First-principles data

We ran PBEsol+D3(BJ) on CsLaSSe (R3m, #160) and found that its volume is 31.9 Å³/atom.
When TiV3C2 (P3m1, #156) is calculated with DFT (LDA), the density of states within about 0.2 eV of the Fermi level is 0.819 states/eV per atom.
When AuAs (P-3m1) is calculated with DFT-r2SCAN (remark: doubtful), the mean Fermi velocity is 8.080 10⁵ m/s.
When Mg2Al2Te4Se (P-3m1, #164) (-0.5% uniaxial deformation along [1-100]) is calculated with rVV10, the volume is 29.3 Å³/atom.
When PtSb2 (Fm-3m, #225) is calculated with DFT-PBEsol, the lowest optical phonon at the zone centre (negative if imaginary) is 112.6 cm⁻¹, the electron-phonon coupling constant λ is 0.302 and the electrons' mean free path at 300 K is 13.29 nm.
We ran HLE17 on Ba2LaRuO6 (R-3) (+0.75% biaxial strain in the (0001) plane) (remark: not the ground state) and found that its largest spin moment on one atom is 2.127 μB. In the lab, unstrained Ba2LaRuO6 (P-1) shows an ordered moment of 1.96 μB (powder, for Ru, neutron diffraction).
When Ba2LaTaO6 (R-3) (+2.4% uniaxial strain along [1-100]) is calculated with MACE-MPA-0 (machine-learned potential), the volume is 16.7 Å³/atom.
We ran sX-LDA on ZrAuGa (P63/mmc, #194) and found that its density of states within about 0.2 eV of the Fermi level is 0.624 states/eV per atom.